Simulation summary

According to PET-OMAD-S+D3(BJ) (machine-learned potential), Ga4NP2As (I-42m) (+1.8% shear, axes [110] and [001]) (remark: without LO-TO splitting) has a highest-frequency Γ mode without LO–TO splitting of 553 1/cm.

According to DFT (r2SCAN), Bi3Ca2 (Immm) (remark: without LO-TO splitting) has a highest-frequency Γ mode without LO–TO splitting of 172 1/cm.

At the MACE-MPA-0 (machine-learned potential) level, LaCa2O3 (P-3m1) (remark: without LO-TO splitting) shows a highest-frequency Γ mode without LO–TO splitting of 420 1/cm.

At the DFT (PBEsol) level, K3Cs5S2Se2 (Cm) (-1.2% uniaxial deformation along [100]) (remark: without LO-TO splitting) shows a highest-frequency Γ mode without LO–TO splitting of 173 1/cm.

At the DFT (PBEsol) level, BeTe (P42/mnm) (remark: without LO-TO splitting) shows a highest-frequency Γ mode without LO–TO splitting of 511 1/cm. As measured, BeTe (F-43m) has a highest zone-centre phonon of 461 cm⁻¹ (film, Raman scattering).

According to MACE-MPA-0 (machine-learned potential), NaZnP (P63/mmc) (remark: without LO-TO splitting) has a highest-frequency Γ mode without LO–TO splitting of 311 1/cm.

According to DFT (r2SCAN), Fe5Co (Cmmm) (on the lattice of Fe5Ir) (remark: without LO-TO splitting) has a highest-frequency Γ mode without LO–TO splitting of 267 1/cm.

According to SevenNet-l3i5 (machine-learned potential), AlFe2Zr2 (Immm) (+3% strain along the [100] axis, no transverse cell relaxation) (remark: without LO-TO splitting) has a highest-frequency Γ mode without LO–TO splitting of 288 1/cm.